Calculated properties

AsCu3 [Pm-3m] was studied in OFR2, where its mean atomic volume equals 13 A^3/atom. As measured, AsCu3 (P-3c1) has a volume of 13.48 Å³/atom (diffraction).

Within PBEsol, Mn₂HfZr₂S₈ [C2/m, no. 12] is found to have an a-axis lattice constant of 11.64 angstrom, a unit cell dimension b of 7.171 angstrom, a c lattice constant of 6.315 angstrom, a crystal density of 4.595 g/cm3, an average distance from each atom to its closest neighbor of 2.440 angstrom and a β angle of the conventional unit cell of 94.10 °.

CoPd₂PtNi₄ [P4/mmm, no. 123] was studied in LDA (remark: doubtful), where its magnetocrystalline anisotropy K per atom (K > 0 for an easy axis) equals 0.076 meV atom⁻¹ and its magneto-crystalline anisotropy energy (MAE) per volume (positive values favour an easy axis) equals 1.034 MJ/m³.

ScWF6 [Fm-3m] was studied in PBEsol, where its density of electronic states g(E) within roughly 0.2 eV on either side of the Fermi level equals 1.355 states/eV per atom, its modulus of rigidity (Hill average) equals 31.21 GPa, its Hill Young's modulus E_H equals 85.16 GPa, its elastic constant C11 equals 270.7 GPa, its elastic constant C12 equals 21.64 GPa and its elastic constant C44 equals 5.69 GPa.

FePdNi [Imm2, no. 44] was studied in rMS-RPBEl (remark: doubtful: it includes the strain energy of another functional's geometry), where its ΔE_f equals -0.1 eV per atom.

TaWO₅ [C2/c, no. 15] was studied in PBEsol, where its crystal density equals 6.608 g/cm3, its average distance from each atom to its closest neighbor equals 1.863 angstrom, its a-axis lattice constant equals 7.633 angstrom, its unit cell dimension b equals 8.671 angstrom, its c lattice constant equals 7.463 angstrom and its β angle of the conventional unit cell equals 115.2 °.

Zr₃Au₂In [P4/mmm, no. 123] (under uniaxial strain of -1% in the [001] direction) was studied in LDA, where its mean atomic volume equals 19 A^3/atom.

MgTlO₆I [P312, no. 149] was studied in HSE06, where its calculated band-gap energy equals 1.9 eV.

Ta₃In₂Te₆ [R32, no. 155] (constrained to the Ta₃In₂Se₆ lattice) was studied in r2SCAN (remark: doubtful: a control may not isolate what it is meant to, or may not be quite as described), where its density of electronic states g(E) within roughly 0.4 eV on either side of the Fermi level equals 0.439 states/eV per atom.

Within r2SCAN, YAlGeO₅ [Pbam, no. 55] (+4.5% biaxial strain parallel to (010), zero out-of-plane strain) is found to have a m_e* of 0.42 mₑ.

LaScAl₂O₆ [Imm2, no. 44] (+1.6% biaxial strain parallel to (001), zero out-of-plane strain) was studied in PBEsol, where its m_e* equals 1.63 mₑ.

Within HSE12s, Ge₂SnSe₂Te₂ [C2/m, no. 12] is found to have a calculated band-gap energy of 0.0 eV.